DFT results

Compound & Space group & Case & Functional & Remark & Result & observed \\
\hline
WMoTe$_{4}$ & Pmn2$_{1}$ & 2D slab, 4 layers & PBE+D3(BJ) & - & density of states within about 0.2 eV of the Fermi level 0.257 states/eV per atom & - \\
(100)-oriented SrCl$_{2}$ surface & Pnnm & 9.9 Å film & r2SCAN+D3(BJ)-ATM & - & calculated band gap 5.76 eV & bulk SrCl2 (Fm-3m): band gap = 7.5 eV (Cl K and L2) \\
(001)-oriented alpha-Sr$_{2}$VO$_{4}$ surface & - & 6.3 Å film & DFT-PBEsol & - & work function 1.81 eV & - \\
ScBiSb$_{2}$Te$_{6}$ & Cm & 2D slab, 1 layer & DFT (LDA) & doubtful: it includes the strain energy of another functional's geometry & formation energy -0.32 eV per atom & - \\
PbCdTeSO6 & Pm & - & DFT-PBE & - & electron effective mass 1.07 electron masses & - \\
wurtzite GaAs & P63mc & (10-10) surface, 6.9 Å film & PBE+D3(BJ) & - & electron affinity 3.86 eV & GaAs (F-43m): electron affinity = 4.07 eV (p-type) \\
HfZrS3Se & Cm & sheet, 1 layer & HSE06@PBE & - & electron affinity 4.78 eV & - \\
In$_{2}$Al$_{5}$AsP$_{6}$ & Cm & - & DFT-PBEsol & - & volume 22.1 Å³ per atom & - \\
(111)-oriented L12 MgAg$_{3}$ surface & - & 7.1 Å film & PET-OMat-S (machine-learned potential) & - & surface energy 0.76 J/m² & - \\
NaZn2Ga2 & I4/mmm & (100) surface, 4.0 Å film & DFT-PBEsol & - & density of states within about 0.2 eV of the Fermi level 0.424 states/eV per atom & - \\
(10$\bar{1}$0)-oriented Zr$_{2}$CN surface & R$\bar{3}$m & 5.7 Å film & PET-MAD-S 1.6 (machine-learned potential) & - & surface energy 3.31 J/m² & - \\
GeSi$_{11}$ & P1 & gallium-on-silicon substitution (Ga$_{Si}$) (site 4 of 6), 1 in 33 & AM05 & doubtful: it includes the strain energy of another functional's geometry & substitution energy 0.64 eV & - \\
Na2HgO2 & I4/mmm & (110) surface, 4.9 Å film & DFT-PBE & - & ionization energy 4.77 eV & - \\
AgGaBr$_{4}$ & C2/m & 2D slab, 2 layers & DFT (LDA) & - & ionization energy 6.22 eV & - \\
ScAl2InN4 & Pmmm & - & DFT (LDA) & - & elastic Debye temperature 807.7 K & - \\
SnGeTe2 & Cm & (010) surface, 6.4 Å film & HSE03 & - & calculated band gap 0.47 eV & - \\
GeSi$_{3}$C$_{3}$Sn & P3m1 & aluminum-on-germanium substitution (Al$_{Ge}$), 1 in 4 & PET-OMat-S (machine-learned potential) & - & substitution energy -0.22 eV & - \\
(110)-oriented GdYN$_{2}$ surface & P4/mmm & 4.9 Å film & DFT-PBEsol & - & magnetic moment 1.75 μB per atom & - \\
SnGeSe$_{4}$ & P$\bar{3}$m1 & gallium-on-tin substitution (Ga$_{Sn}$), 1 in 4 & MACE-MPA-0 (machine-learned potential) & doubtful: it includes the strain energy of another functional's geometry & substitution energy 0.29 eV & - \\
TiGa$_{3}$ & Pm$\bar{3}$m & neutral titanium vacancy (V$_{Ti}$), 32-atom cell, Ga-rich & SevenNet-0 (machine-learned potential) & - & formation energy -0.10 eV & - \\
PtSeTe & Cm & bromine-on-tellurium substitution (Br$_{Te}$) (site 1 of 3), 1 in 9 & DFT (LDA) & - & density of states within about 0.4 eV of the Fermi level 0.377 states/eV per atom & - \\
Sc$_{2}$CSe & R3m & neutral scandium vacancy (V$_{Sc}$) (3-fold site), 28-atom cell, from the pure elements & MACE-MPA-0 (machine-learned potential) & - & formation energy -1.36 eV & - \\
YPbPS & P4/mmm & - & PET-OMAD-S (machine-learned potential) & - & formation energy -1.07 eV per atom & - \\
CrF3 & R-3c & neutral F vacancy, 32-atom cell, F-rich & DFT (LDA) & doubtful: it includes the strain energy of another functional's geometry & formation energy 5.11 eV & - \\
GaAl$_{2}$N$_{3}$ & P3m1 & - & HSE06@PBE & - & calculated smallest direct gap 4.343 eV & GaAl2N3 (alloy, P63mc): band gap = 4.87 eV (film, optical transmittance and reflectance) \\
In2Al2SeS5 & C2 & - & PET-MAD-S 1.6 (machine-learned potential) & - & volume 20.3 Å³ per atom & - \\
WSeTe & P6$_{3}$mc & neutral tungsten vacancy (V$_{W}$), 24-atom cell & r2SCAN+D3(BJ) & - & mean outward shift of the defect site's first shell of neighbours 0.008 Å; largest shift of a host atom 0.368 Å & - \\
PbSe & - & thin (001)-oriented layer, about 9 Å thick, with Mg for the outermost Pb & DFT (LDA) & - & calculated band gap 0.00 eV & - \\
(0001)-oriented β-MoSi$_{2}$ surface & P6$_{2}$22 & 4.4 Å film & AM05 & - & work function 4.17 eV & MoSi2 (I4/mmm): work function = 4.73 eV \\
rock-salt ScSb & - & - & DFT-PBE & - & density of states within about 0.2 eV of the Fermi level 0.180 states/eV per atom; mean Fermi velocity 6.593 10⁵ m/s & - \\
Si$_{2}$GeO$_{6}$ & C2 & - & rigid-ion Morse (force field) & - & volume 13.7 Å³ per atom & - \\
(110)-oriented zinc-blende GaN surface & - & 14.6 Å film & DFT-PBEsol & - & electron affinity 4.26 eV & GaN (P63mc): electron affinity = 4.1 eV (n-type) \\